## Pb4Cu(SO4)2(OH)6 in P-1, triclinic
DFT (r2SCAN) results
net magnetic moment: 0.04 μB/atom

## ZrPdAs in P-62m
DFT (r2SCAN) results
net magnetic moment: 0.09 μB/atom

## LuCu6O8 in Fm-3m
DFT (r2SCAN) results
net magnetic moment: 0.06 μB/atom

## EuBi2O4I in P4/mmm, tetragonal
DFT (r2SCAN) results
net magnetic moment: 0.00 μB/atom

## MnInTeO6 in Pc, monoclinic
r2SCAN+U results
net magnetic moment: 0.00 μB/atom

## Ti2ZnO in Cmcm, orthorhombic
DFT (r2SCAN) results
net magnetic moment: 0.00 μB/atom

## L12 FePt3 in Pm-3m
DFT (r2SCAN) results
net magnetic moment: 0.00 μB/atom
experiment: FePt3 (disordered fcc, Fm-3m): saturation moment per atom 1 μB (disordered by cold working, low temperature)

## Cu2(AsO4)Cl in P2_1/m, monoclinic
DFT (r2SCAN) results
net magnetic moment: 0.00 μB/atom

## PdVF6 in P-1, triclinic
r2SCAN+U results
net magnetic moment: 0.00 μB/atom

## Cu2Mg11O13 in C2/m, monoclinic
DFT (r2SCAN) results
net magnetic moment: 0.00 μB/atom

## thallium jarosite (TlFe3(SO4)2(OH)6)
r2SCAN+U results
net magnetic moment: 0.19 μB/atom

## NiSn(BO3)2 in R-3
r2SCAN+U results
net magnetic moment: 0.20 μB/atom

## Ba3Cr2S6 in R-3c, rhombohedral
DFT (r2SCAN) results
net magnetic moment: 0.00 μB/atom

## Co2B2O5 in P-1, triclinic
r2SCAN+U results
net magnetic moment: 0.00 μB/atom

## Rb2Co(H2P2O7)2·2H2O in P-1, triclinic
r2SCAN+U results
net magnetic moment: 0.10 μB/atom

## RbVF4 in Cmmm, orthorhombic
r2SCAN+U results
net magnetic moment: 0.00 μB/atom

## SrMn3(CO3)4 in R32, rhombohedral
r2SCAN+U results
net magnetic moment: 0.00 μB/atom

## Ba2MnTaO6 in I4/mmm, tetragonal
r2SCAN+U results
net magnetic moment: 0.00 μB/atom

## Cu(OH)F in P2_1/c, monoclinic
r2SCAN+rVV10 results
net magnetic moment: 0.00 μB/atom

## LiTi3Se6 in P-3m1
r2SCAN+rVV10 results
net magnetic moment: 0.09 μB/atom

## double perovskite Sr2CrNbO6
r2SCAN+U results
net magnetic moment: 0.00 μB/atom

## PuIr3B2 in P6/mmm, hexagonal
DFT (r2SCAN) results
net magnetic moment: 0.00 μB/atom

## MgCrSF5 in P-1, triclinic
r2SCAN+U results
net magnetic moment: 0.00 μB/atom

## AgSe2O5 in C2/c, monoclinic
r2SCAN+rVV10 results
net magnetic moment: 0.00 μB/atom

## NbSiO4 in I4_1/amd, tetragonal
DFT (r2SCAN) results
net magnetic moment: 0.00 μB/atom

## Co2(OH)3Cl in C2/m, monoclinic
r2SCAN+U results
net magnetic moment: 0.33 μB/atom

## MnOF in C2/m, monoclinic
r2SCAN+U results
net magnetic moment: 0.00 μB/atom

## perovskite Mn2FeSbO6
r2SCAN+U results
net magnetic moment: 0.00 μB/atom
experiment: Mn2FeSbO6 (ilmenite-type, Fe/Sb disordered, R-3): saturation moment per atom 0.435 μB (ceramic, 10 K, SQUID magnetometry)

## B19 TiAu in Pmma, orthorhombic
DFT (r2SCAN) results
net magnetic moment: 0.00 μB/atom

## La2MgVO6 in R-3, rhombohedral
r2SCAN+U results
net magnetic moment: 0.10 μB/atom

## LaCoPO in P4/nmm
DFT (r2SCAN) results
net magnetic moment: 0.14 μB/atom
experiment: saturation moment per atom 0.075 μB (1111-type tetragonal, powder, 5 K, SQUID dc magnetization)

## spinel MgCr2S4
DFT (r2SCAN) results
net magnetic moment: 0.86 μB/atom